DFT results

We ran B3PW91 on Sc2GaAlN4 [P2/m, No. 10] (under uniaxial strain of +2% in the [100] direction) (remark: doubtful: the step to a band edge, which was taken from another method's bands, may not hold here) and found that its theoretical band gap is 2.69 eV.
We ran sX-LDA on Mg7In [Fm-3m, No. 225] and found that its theoretical band gap is 0.00 eV.
When ZnAlBO4 [I-4, No. 82] (pressure: 8 GPa) is calculated with DFT-HSE06, the theoretical band gap is 6.33 eV.
When Cd3HgSTe3 [P3m1] is calculated with SOGGA11, the theoretical band gap is 0.70 eV.
We ran HSE03+SOC on Sn3SiO8 [C2/m, No. 12] and found that its theoretical band gap is 3.00 eV.
We ran DFT-HSE06 on YbNi4Cd [F-43m, No. 216] ((111) biaxial strain, ε = -1%) and found that its theoretical band gap is 0.00 eV.
We ran HSEsol on BaMgCu2 [C2/m] and found that its theoretical band gap is 0.00 eV.
When CsLiCdTe2 [I-4m2, No. 119] is calculated with LAK, the theoretical band gap is 2.05 eV.
We ran TM on NaBaAgHfSe4 [I-4, No. 82] and found that its theoretical band gap is 1.62 eV.
We ran WC on CaRhZn2 [R3m, No. 160] (lattice parameters set to CaAgZn2 values) and found that its theoretical band gap is 0.00 eV.
When Sr4Br3Cl5 [Pm, No. 6] is calculated with DD-RSH-CAM, the theoretical band gap is 8.07 eV.
When LaAgCdSb2 [P3m1, No. 156] is calculated with PBEsol+D3(BJ), the theoretical band gap is 0.23 eV.
We ran DD-r2SCANH on CdMg2O3 [P-3m1, No. 164] and found that its theoretical band gap is 4.65 eV.
We ran DFT-HSE06 on Sn3Bi2Se6 [P-31m, No. 162] and found that its theoretical band gap is 0.00 eV.
When RbCu3O2 [P-3m1, No. 164] is calculated with PBE0-1/3, the theoretical band gap is 4.18 eV.
We ran DFT-HSE06 on YAgS2 [P3m1] and found that its theoretical band gap is 3.15 eV.
When ZrCu2Ga [P63/mmc, No. 194] is calculated with DFT-r2SCAN, the theoretical band gap is 0.00 eV.
When InGaAl2N4 [C2/m, No. 12] (pressure: 4 GPa) is calculated with GLLB-SC, the theoretical band gap is 4.13 eV.
When Rb3Al2GaBi3H3 [R3] (+1% uniaxial strain along [1-100]) is calculated with DFT-PBEsol, the theoretical band gap is 0.25 eV.
When LaCuGe [P-6m2] is calculated with HISS, the theoretical band gap is 0.00 eV.
We ran r2SCAN+D3(BJ) on Y4Ge2Br3Cl [Cm, No. 8] and found that its theoretical band gap is 0.31 eV.
We ran DFT-r2SCAN on CoCuAl2 [Pmc21, No. 26] and found that its theoretical band gap is 0.00 eV.
We ran r2SCAN+D4 on BiSb3O8 [C2, No. 5] ((001) plane strained biaxially by +3%, remaining dimensions unchanged) and found that its theoretical band gap is 2.72 eV.
We ran r2SCAN+rVV10 on YAgNi [Imma] and found that its theoretical band gap is 0.00 eV.
We ran DFT-HSE06 on PdNiAuIn [Pmmm] (-3% biaxial strain in the (001) plane, other dimensions held) and found that its theoretical band gap is 0.00 eV.
When LaScO3 [P-6m2] is calculated with DFT-HSE06, the theoretical band gap is 2.92 eV. When LaScO3 (Pnma) is measured, the band gap is 6.0 eV (onset of optical conductivity).
When Cu2ZnSnS4 (CZTS) [I-4, No. 82] is calculated with MS1, the theoretical band gap is 0.35 eV.
When Sr2AuP [R3m, No. 160] (lattice parameters set to Ba2AuP values) is calculated with DFT-PBEsol, the theoretical band gap is 0.61 eV.
We ran DFT-r2SCAN on AlB4N4P [R3m, No. 160] (remark: doubtful: the gap is so narrow that the bands may be crossed or inverted) and found that its theoretical band gap is 0.05 eV.
We ran DFT-PBEsol on CdMgS2 [Pmn21] and found that its theoretical band gap is 1.90 eV.
We ran TASK on RbNbTe2 [P-6m2, No. 187] and found that its theoretical band gap is 0.66 eV.
We ran DFT-HSE06 on Sr2N2H [C2/c, No. 15] and found that its theoretical band gap is 0.00 eV.